{"formula": "zirconium tantalum nitride (Zr4Ta4N11)", "sg": "C2/m", "xc": "r2SCAN meta-GGA", "volume per atom [Å3/atom]": 13}
{"formula": "Hf3GeN2", "sg": "P63/mmc", "xc": "r2SCAN meta-GGA", "volume per atom [Å3/atom]": 14}
{"formula": "tantalum carbosulfide (Ta2CS2)", "sg": "P3m1", "xc": "r2SCAN+rVV10", "volume per atom [Å3/atom]": 16}
{"formula": "molybdenum gallium silicide (Mo3GaSi5)", "sg": "Fdd2", "xc": "r2SCAN meta-GGA", "volume per atom [Å3/atom]": 14}
{"formula": "Mn7Ni5Al4", "sg": "P-43m", "xc": "r2SCAN meta-GGA", "volume per atom [Å3/atom]": 13}
{"formula": "ScThSi3Cl", "sg": "Cmcm", "xc": "r2SCAN meta-GGA", "volume per atom [Å3/atom]": 20}
{"formula": "YCuSe2", "sg": "P3m1", "xc": "r2SCAN meta-GGA", "volume per atom [Å3/atom]": 23}
{"formula": "Cu2BiSbS4", "sg": "Cm", "xc": "r2SCAN+rVV10", "volume per atom [Å3/atom]": 21}
{"formula": "Mg14FeCrO16", "sg": "Pmmm", "xc": "r2SCAN+U", "volume per atom [Å3/atom]": 9}
{"formula": "TaY2Ca2Rb5O10", "sg": "C2/m", "xc": "r2SCAN meta-GGA", "volume per atom [Å3/atom]": 16}
{"formula": "Mg4Ca2P3Cl3", "sg": "P-3", "xc": "HSE06 hybrid DFT", "volume per atom [Å3/atom]": 24}
{"formula": "tantalum iridium silicide (TaIrSi)", "sg": "F-43m", "xc": "r2SCAN meta-GGA", "volume per atom [Å3/atom]": 17, "expt.": "TaIrSi (Pnma): volume 14.64 Å³/atom (diffraction)"}
{"formula": "lead cadmium oxide (PbCd2O4)", "sg": "Pbam", "xc": "r2SCAN meta-GGA", "volume per atom [Å3/atom]": 13}
{"formula": "ordered CdGe0.5Si0.5P2", "sg": "I-4", "xc": "r2SCAN meta-GGA", "volume per atom [Å3/atom]": 22}
{"formula": "Ti15O14N7", "sg": "R3", "xc": "r2SCAN meta-GGA", "volume per atom [Å3/atom]": 11}
{"formula": "Sr4SbTe2Br", "sg": "I4/mmm", "xc": "r2SCAN+rVV10", "volume per atom [Å3/atom]": 36}
{"formula": "FeSe2", "sg": "Pbca", "xc": "r2SCAN+rVV10", "volume per atom [Å3/atom]": 16, "expt.": "FeSe2 (Pnnm): volume 16.51 Å³/atom (148 K, diffraction)"}
{"formula": "La2AsN", "sg": "P21/m", "xc": "r2SCAN meta-GGA", "volume per atom [Å3/atom]": 25}
{"formula": "sodium zirconium titanium nitride (NaZrTi6N8)", "sg": "Fm-3m", "xc": "r2SCAN meta-GGA", "volume per atom [Å3/atom]": 10}
{"formula": "Be24C9N4", "sg": "I4/m", "xc": "r2SCAN meta-GGA", "volume per atom [Å3/atom]": 7}
{"formula": "Pt-Al compound Pt4Al", "sg": "I4/m", "xc": "r2SCAN meta-GGA", "volume per atom [Å3/atom]": 15}
{"formula": "TiNi3", "sg": "R-3m", "xc": "r2SCAN meta-GGA", "volume per atom [Å3/atom]": 11, "expt.": "TiNi3 (P63/mmc): volume 11.67 Å³/atom (diffraction)"}
{"formula": "Bi2Li2RbSbSe3S3", "sg": "C2/m", "xc": "r2SCAN+rVV10", "volume per atom [Å3/atom]": 27}
{"formula": "Al10BeZn6GeO24", "sg": "C2", "xc": "r2SCAN meta-GGA", "volume per atom [Å3/atom]": 9}